Calculated properties

Ba3Er2P4S16 (No. 60)
functional: revPBE+D3
a-axis length: 18.818 angstrom
length of lattice vector b: 10.115 angstrom
lattice constant c: 12.431 angstrom
measured: a = 19.078, b = 10.241, c = 12.568 Å (293 K, diffraction, on the paper's own axes)

yellow-phase CsSnI3
functional: optB86b-vdW
a-axis length: 10.394 angstrom
length of lattice vector b: 4.717 angstrom
lattice constant c: 17.657 angstrom
measured: a = 10.35, b = 4.763, c = 17.684 Å (300 K, diffraction, on the paper's own axes)

CeRhIn5 (No. 123)
functional: LDA
a-axis length: 4.584 angstrom
lattice constant c: 7.354 angstrom
measured: a = 4.652, c = 7.542 Å (x-ray diffraction)

Ba2YInSe5 (No. 36)
functional: HSE06
a-axis length: 4.278 angstrom
length of lattice vector b: 19.017 angstrom
lattice constant c: 13.436 angstrom
measured: a = 4.252, b = 18.74, c = 13.271 Å (153 K, diffraction, on the paper's own axes)

BaCoF4 (No. 36)
functional: r2SCAN+D4
a-axis length: 4.199 angstrom
length of lattice vector b: 14.430 angstrom
lattice constant c: 5.826 angstrom
measured: a = 4.21 Å (on the paper's own axes)

Ce3Al (P63/mmc)
functional: vdW-DF2
a-axis length: 7.026 angstrom
lattice constant c: 5.554 angstrom
measured: a = 7.043, c = 5.451 Å (hexagonal, Ni3Sn type)

orthorhombic LaInO3
functional: r2SCAN+rVV10
a-axis length: 5.934 angstrom
length of lattice vector b: 8.217 angstrom
lattice constant c: 5.719 angstrom
measured: a = 5.92, b = 8.2, c = 5.71 Å (polycrystal, 95% dense, powder X-ray diffraction, on the paper's own axes)

Mg4Nb2O9 (No. 165)
functional: BLYP
a-axis length: 5.237 angstrom
lattice constant c: 14.285 angstrom
measured: a = 5.171 Å (Nb2Mn4O9 type)

rhombohedral GaF3
functional: revPBE+D3
a-axis length: 5.021 angstrom
lattice constant c: 13.334 angstrom
measured: a = 5.012, c = 12.99 Å (293 K, diffraction)

2H-SnS2 (P-3m1)
functional: AM05
remark: it relaxed far from the starting structure
a-axis length: 3.653 angstrom
lattice constant c: 10.131 angstrom
measured: a = 3.67 Å (CdI2-type layered, single crystal, HRTEM)

K2Ce(PO4)2 (I41/amd)
functional: BLYP
a-axis length: 6.970 angstrom
lattice constant c: 18.172 angstrom
measured: a = 7.032, c = 16.68 Å (diffraction)

olivine-type BeAl2O4
functional: optB86b-vdW
a-axis length: 9.457 angstrom
length of lattice vector b: 5.506 angstrom
lattice constant c: 4.449 angstrom
measured: a = 9.396, b = 5.471, c = 4.424 Å (298 K, diffraction, on the paper's own axes)

inverse Heusler Fe2CoSi (F-43m)
functional: rev-vdW-DF2
a-axis length: 5.573 angstrom
measured: a = 5.64 Å (polycrystal, 295 K, powder X-ray diffraction)

rock-salt YbS (No. 225)
functional: OFR2
a-axis length: 5.493 angstrom
measured: a = 5.677 Å

Au
functional: HSE06+D3
a-axis length: 4.056 angstrom
measured: a = 4.07 Å (face-centered cubic, 293 K, printed as angstrom, possibly old kX scale)

Li2WO4-I
functional: r²SCAN
a-axis length: 14.336 angstrom
lattice constant c: 9.553 angstrom
measured: a = 14.376, c = 9.616 Å (powder X-ray diffraction)

wolframite-type MgWO4
functional: vdW-DF-cx
a-axis length: 4.702 angstrom
length of lattice vector b: 5.697 angstrom
lattice constant c: 4.936 angstrom
∠(a, c): 90.58 °
measured: a = 4.689, b = 5.675, c = 4.929 Å (on the paper's own axes)

CsOs2O6 (No. 227)
functional: HSE06+D3
a-axis length: 10.088 angstrom
measured: a = 10.148 Å (beta-pyrochlore, cubic, 300 K, powder XRD)

B2 LaMg
functional: r2SCAN+D3
a-axis length: 3.947 angstrom
measured: a = 3.973 Å (CsCl type)

ReCl3 (No. 166)
functional: r²SCAN
a-axis length: 10.268 angstrom
lattice constant c: 21.830 angstrom
measured: a = 10.27, c = 20.37 Å

ThS (No. 225)
functional: PBEsol
a-axis length: 5.656 angstrom
measured: a = 5.682 Å (face-centred cubic)

YAlO3 (Pnma)
functional: revPBE
a-axis length: 5.419 angstrom
length of lattice vector b: 7.488 angstrom
lattice constant c: 5.242 angstrom
measured: a = 3.68 Å (perovskite, pseudocubic one-formula cell, on the paper's own axes)

α-SnS
functional: r2SCAN0
a-axis length: 11.413 angstrom
length of lattice vector b: 3.931 angstrom
lattice constant c: 4.560 angstrom
measured: a = 4.329 Å (orthorhombic, a, setting, XRD, on the paper's own axes)

HoIr (No. 221)
functional: rev-vdW-DF2
a-axis length: 3.385 angstrom
measured: a = 3.383 Å (diffraction)